According to HSE, the (001) surface plane of Sr2Si5N8 (Pmn2_1) (Si-terminated, with Sr beneath, from the bulk band edges) has an IP of 3.99 eV.

According to HSE, the (110) surface plane of RuSi2 (Cmce) (Si-terminated, with Si and Si beneath, from the bulk band edges) has an IP of 4.77 eV.

At the HSE level, the (010) surface plane of beta-BiFeO3 (Pnma) (terminated by half a plane of BiO, with O beneath, from the bulk band edges) shows an IP of 5.72 eV.

At the r²SCAN level, the (001) surface of Sr2CuO3 (Immm) (ending in O over Sr, from the bulk band edges) shows an IP of 2.63 eV.

According to r²SCAN, the (110) surface plane of pyrochlore Ca2Ta2O7 (terminated by half a plane of O, with half a plane of CaTa, half a plane of O and CaTaO3 beneath, from the bulk band edges) has an IP of 5.52 eV.

At the r²SCAN level, the (101) surface plane of Sr2ZnN2 (I4/mmm) (Sr-terminated, with N beneath, from the bulk band edges) shows an IP of 1.87 eV.

At the r2SCAN+rVV10 level, the (21-1) surface plane of Sb2S3 (P2_1/m) (Sb2S3-terminated, with Sb2S3 beneath, from the bulk band edges) shows an IP of 5.19 eV.

According to r2SCAN+rVV10, the (001) surface plane of Ba2MnS3 (Pnma) (Mn-terminated, with S beneath, from the bulk band edges) has an IP of 5.01 eV.

In experiments on SrTiO3 (cubic perovskite, Pm-3m), the ionisation energy is 7.5 eV ((001) face, photoelectron spectroscopy). At the HSE level, the (11-20) surface plane of SrTiO3 (R-3c) (terminated by 2 O, with O beneath, from the bulk band edges) shows an IP of 7.16 eV.

According to HSE, the (103) surface of AgCuCdSiSe4 (I-4) (ending in Ag over Se, from the bulk band edges) has an IP of 5.75 eV.

At the r2SCAN+rVV10 level, the (001) surface of Nb3Se5Cl7 (P21/m) (ending in Se over Nb, 2 Cl, 2 Cl and Cl, from the bulk band edges) shows an IP of 6.13 eV.

At the r²SCAN level, the (001) surface plane of dolerophanite (Cu2O(SO4)) (O-terminated, with S beneath, from the bulk band edges) shows an IP of 8.30 eV.

According to HSE, the (101) surface plane of In2GeSe (I-42d) (terminated by half a plane of In, with Ge beneath, from the bulk band edges) has an IP of 4.84 eV.

At the HSE level, the (101) surface plane of chalcopyrite AgGaSe2 (I-42d) (Se-terminated, with Ga beneath, from the bulk band edges) shows an IP of 6.06 eV.

According to r²SCAN, the (10-1) surface plane of RbO3 (P2_1/c) (O-terminated, with Rb beneath, from the bulk band edges) has an IP of 4.94 eV.

At the r2SCAN+rVV10 level, the (101) surface plane of In3AsP2 (Cc) (In3AsP2-terminated, with In3AsP2 beneath, from the bulk band edges) shows an IP of 5.29 eV.